{"compound": "La2Ni4PtSb3", "space_group": "C222", "system": "point defect As(Sb) (5-fold site), 1 in 9", "method": "r²SCAN", "density of states within about 0.4 eV of the Fermi level [states/eV per atom]": 0.676}
{"compound": "FH3Zr4", "space_group": "I-42m", "method": "r²SCAN", "remark": "doubtful: the cell and its end members may not have kept one structure", "energy of mixing from ZrH and ZrF in the P42/mmc structure [meV/atom]": -13.24}
{"compound": "Pd5V2", "space_group": "C2/c", "method": "PET-OMat-S (machine-learned potential)", "remark": "without LO-TO splitting", "highest zone-center phonon frequency [cm-1]": 218}
{"compound": "Zr7In", "space_group": "Fm-3m", "system": "neutral Zr vacancy (next to 2 In and 10 Zr), 32-atom cell, In-rich", "method": "PET-MAD-S 1.6 (machine-learned potential)", "formation energy [eV]": 1.80}
{"compound": "Ag2SeO3", "space_group": "P21/c", "method": "DSH", "calculated widest gap near the Fermi level [eV]": 4.138, "calculated gap between filled and empty levels [eV]": 4.138, "expt.": "band gap 3.72 eV (powder, diffuse reflectance)"}
{"compound": "Nb3O10V", "space_group": "Pm", "method": "SOGGA", "hole mass (harmonic mean over directions) [m_e]": 2.180}
{"compound": "CaScSe2", "space_group": "P4/nmm", "system": "neutral point defect C(i), 32-atom cell", "method": "HSE", "density of states within about 0.4 eV of the Fermi level [states/eV per atom]": 0.232}
{"compound": "CuO3Si", "space_group": "Pmma", "system": "point defect Fe(Cu), 1 in 8", "method": "r2SCAN+rVV10", "remark": "not the ground state", "lattice constant a [Å]": 8.668, "lattice constant b [Å]": 2.836, "lattice constant c [Å]": 4.614, "mean distance from the doped site to its 4 nearest neighbours [Å]": 1.950, "change in volume per atom [%]": 1.236}